{"compound": "hexagonal Th3Ni2RuAl3 intermetallic", "space_group": "P-62m", "method": "r2SCAN", "V/N [A^3/atom]": 20}
{"compound": "MgMn2Fe3O8", "space_group": "Cm", "method": "r2SCAN+U", "V/N [A^3/atom]": 11}
{"compound": "monoclinic LaAuAs2 (lanthanum gold arsenide)", "space_group": "P21/m", "method": "r2SCAN", "V/N [A^3/atom]": 23}
{"compound": "hexagonal SrHgO2 (strontium mercury oxide)", "space_group": "P63/mmc", "method": "r2SCAN", "V/N [A^3/atom]": 20, "measured": "SrHgO2 (P3221): volume = 20.14 Å³/atom (diffraction)"}